DFT results

Formula, Space group, Case, Method, Remark, V/N [A^3/atom], experiment
YNbCoAu, "Amm2, orthorhombic", pressure: 12 GPa, r2SCAN meta-GGA, -, 17, -
YAlO3, "Imma, orthorhombic", -, SevenNet-0+D3(BJ) (machine-learned potential), -, 10, YAlO3 (P63/mmc): volume 12.34 Å³/atom (diffraction)
ordered W0.5Mo0.5Al5, "P312, trigonal", uniaxial [11-20] strain of -1%, EAM (force field), -, 17, -
B2 CoAl, -, -, EAM (force field), -, 13, -
HfZr2CN2, "C2, monoclinic", "C2 ordering, 50% unlike pairs", DFT (PBE), -, 12, -
Li2HfWO6, "R3, rhombohedral", -, SevenNet-0 (machine-learned potential), -, 11, -
cubic perovskite CsCdF3, Pm-3m, -, DFT (PBEsol), doubtful, 18, -
ordered CdS0.5Se0.5, "P-4m2, tetragonal", uniaxial [100] strain of -2%, DFT (PBEsol), -, 26, -
Sr2ZrTiO6, "I4/m, tetragonal", -1.5% isotropic strain within the (110) plane, rigid-ion Morse (force field), -, 13, -
ordered Na0.5Li0.5S, "P6_3/mmc, hexagonal", +1.5% isotropic strain within the (0001) plane, revTPSS, -, 20, -
Cd2HgZnSe4, "Cm, monoclinic", -2% isotropic strain within the (001) plane, DFT (PBE), -, 28, -
Cd2STe, P3m1, -, DFT (PBEsol), -, 29, -
VGeSi, "F222, orthorhombic", -, r2SCAN meta-GGA, -, 13, -
ordered In0.5Ga0.5P, "Pmn2_1, orthorhombic", "Pm ordering, 50% unlike pairs", GFN1-xTB (tight binding), -, 24, -
Bi3SbTe6, "R3m, rhombohedral", -1% isotropic strain within the (0001) plane, PBE+D3(BJ), -, 33, -
A15 Mo3Ga, -, -1.2% isotropic strain within the (110) plane, DFT (PBEsol), -, 15, "unstrained Mo3Ga (Pm-3n): volume 15.05 Å³/atom (35 K, diffraction)"
WMo7N8, P-6m2, +0.5% uniaxial strain along [0001], DFT (PBEsol), -, 10, -
HfTa5N6, "P-6m2, hexagonal", -, DFT (PBEsol), -, 11, -
BaMgF4, Pmn21, -, PET-MAD-S 1.6 (machine-learned potential), doubtful: it relaxed to a cell whose proportions differ from the given one's by over 8%, 14, "BaMgF4 (Cmc21): volume 14.44 Å³/atom (100 K, diffraction)"
PdPb2, "I4/mcm, tetragonal", -, EAM (force field), doubtful: it relaxed to a cell whose proportions differ from the given one's by over 8%, 25, volume 22.95 Å³/atom (diffraction)
GeSiC2, R3m, at 1 GPa, PET-MAD-S 1.6+D3(BJ) (machine-learned potential), -, 15, -
TaSbO5, "I4mm, tetragonal", pressure: 1.5 GPa, DFT (PBE), -, 19, -
tetragonal SrTiO3, I4/mcm, -2% biaxial strain in the (001) plane, DFT (PBE), -, 12, unstrained SrTiO3 (I4/mcm): volume 11.84 Å³/atom (diffraction)
LuAgSn, P-62m, -, DFT (PBEsol), -, 22, -
rock-salt GaN, Fm-3m, -, r2SCAN meta-GGA, -, 9, GaN (P63mc): volume 11.52 Å³/atom (diffraction)
Pb2Ag2CTe, "P-6m2, hexagonal", -, PET-OMat-S (machine-learned potential), -, 25, -
La2ZrN2S2, "P-6m2, hexagonal", -, PET-MAD-S 1.6 (machine-learned potential), -, 21, -
Cd6Se5Te, "R3, rhombohedral", uniaxial [0001] strain of -2%, bond-order (force field), -, 28, -
NiCu, "P-6m2, hexagonal", -, PET-OMat-S (machine-learned potential), -, 11, -
Na2CoGeO4, Pmn21, +2% biaxial strain in the (100) plane, SevenNet-l3i5 (machine-learned potential), -, 14, unstrained Na2CoGeO4 (Pc): volume 13.38 Å³/atom (diffraction)
Li4HgGeO4, "C2/m, monoclinic", pressure: 3 GPa, DFT (PBE), -, 11, -
Cu2CdSiSe4, "I-4, tetragonal", uniaxial [001] strain of +1.5%, DFT (PBEsol), -, 22, -